DFT results

formula	symmetry	theory	density of states within about 0.4 eV of the Fermi energy [states/eV per atom]	spin polarization around the Fermi energy [%]	maximum site-projected spin moment [μB]	experimental value
L21 TaCo₂Al	-	DFT-HSE06	0.186	54.24	1.374	ordered moment 0.75 μB (for Co)
Cu₂ZnO₄	#227	DFT-PBEsol	0.547	16.98	0.770	-